BLYP+D3 gives InAlN2 (No. 156) (uniaxially strained by +1.5% along [0001]) a computed electronic band gap of 0.44 eV. Measurements on Al0.5In0.5N (alloy, wurtzite, P63mc) find an optical gap of 2.56 eV (film, sputtered on sapphire, degenerate n-type 10^20-10^21 cm-3, Burstein-Moss shifted). LDA predicts that a sheet of HfSSe (+1.5% biaxial strain in its plane) has a computed Eg^dir of 1.474 eV. PBE+D3(BJ) gives ZnCd3Se4 (No. 121) (remark: without LO-TO splitting) a top zone-centre optical mode of 195 cm⁻¹. PBE+D3(BJ) predicts that ZnSnO2 (Pm) has an average volume per atom of 15.0 Å³/atom. PBE gives rocksalt magnesium monosulfide (No. 225) ([001]–[110] shear strain: +5.4%) an electron effective mass m* of 0.35 m_e. PBE predicts that a sheet of SnPtS2Se2 (remark: doubtful: the result may have an error that comes from the set-up or the analysis) has an electron effective mass m* of 0.52 m_e. HSE06@PBE predicts that GaB3N2P2 (No. 156) has a computed Eg^dir of 1.478 eV. GFN1-xTB (tight binding) gives AlGa3P4 (No. 215) ((001) biaxial strain, ε = -1.5%) a frequency of the lowest Γ-point optical mode (negative values denote imaginary frequencies) of 88.97 cm⁻¹. PET-OMat-S+D3(BJ) (machine-learned potential) predicts that MgPbN2 (No. 166) has an enthalpy of formation of 0.06 eV atom⁻¹. WC predicts that Ta2TiW2C5 (No. 12) has a N(E) within ~0.2 eV of EF of 0.336 states/eV per atom. PBE predicts that L12 Pd3Fe has an elastic Debye temperature θD of 341.4 K. PBE predicts that Ca3SiO (No. 74) has a distance from calcium to the furthest atom in its first coordination sphere of 2.380 angstrom. PET-OMAD-S (machine-learned potential) gives Sc5N4P (No. 12) (-1.5% [010] uniaxial strain, lateral dimensions fixed) a strain energy per atom of 2.878 meV per atom and a tension-positive uniaxial stress of -4.934 GPa. PBE gives Ga2AlN3 (No. 119) a computed electronic band gap of 2.25 eV. When Ga2AlN3 (alloy, P63mc) is measured, the band gap is 4.09 eV (film, photoluminescence peak). PBEsol predicts that WZ indium monophosphide has a stiffness matrix element C33 of 130.1 GPa, a stiffness matrix element C44 of 26.49 GPa, a VRH Poisson's ratio of 0.293, a theoretical Vickers hardness (Hv, empirical model) of 4.823 GPa, a polycrystalline longitudinal elastic wave velocity vl of 4.785 km s⁻¹ and an aggregate shear-wave velocity VS of 2.588 km s⁻¹. In experiments on InP (F-43m), the Poisson's ratio is 0.36. In experiments on InP (zinc blende, F-43m), the microindentation hardness is 430 kgf/mm² (20 g load, PMT-3 microhardness tester). In experiments on InP (zincblende, F-43m), the longitudinal speed of sound is 5.13 km/s (300 K) and the transverse speed of sound is 3.1 km/s (300 K). HSE06@PBE gives K2SeBr6 (Fm-3m) (+2% uniaxial strain along [111]) a computed Eg^dir of 2.748 eV. HSEsol gives a nanosheet of SnSeTe (remark: doubtful: this k-mesh is coarse for a metal) a WF of 5.35 eV. PBEsol gives Ga5PAs3Sb (No. 160) a frequency of the lowest Γ-point optical mode (negative values denote imaginary frequencies) of 37.66 cm⁻¹. PBE predicts that Ti7TaSiC3 (No. 8) has an average volume per atom of 14.9 Å³/atom. PBEsol predicts that SnZn2Se3 (No. 71) has a mass density of 6.482 g/cm³, a mean nearest-neighbour distance of 2.658 angstrom, a length of lattice vector a of 3.857 angstrom, a unit cell dimension b of 5.595 angstrom, a c-axis lattice parameter of 11.55 angstrom and a mean Sn-site bond distance (CN = 6) of 2.837 angstrom. PET-OMat-S (machine-learned potential) predicts that Sc2ZrAs2Se2 (No. 47) ((010) biaxial strain, ε∥ = +4.5%, ε⊥ = 0) has a strain energy per atom of 54.84 meV per atom and a mean in-plane stress σ∥ (positive = tensile) of 7.503 GPa. PBE+D3(BJ) gives wurtzite ZnO (P63mc) an average volume per atom of 12.1 Å³/atom. In the lab, it shows a volume of 11.90 Å³/atom (298 K, diffraction). PBE predicts that delafossite copper aluminum dioxide (No. 166) ((0001) biaxial strain, ε∥ = +1.6%, ε⊥ = 0) (remark: doubtful) has a hole conductivity effective mass (directional harmonic mean) of 2.717 m_e. Experimentally, unstrained CuAlO2 (delafossite 3R, R-3m) has a hole mass of 0.9 m_e (single crystal, in the basal plane, 300 K, ARPES). PBE gives In4P3N (No. 215) a mass density of 4.998 g/cm³, a mean nearest-neighbour distance of 2.381 angstrom, a length of lattice vector a of 5.730 angstrom and an avg. 1NN shell distance (In site) of 2.274 angstrom.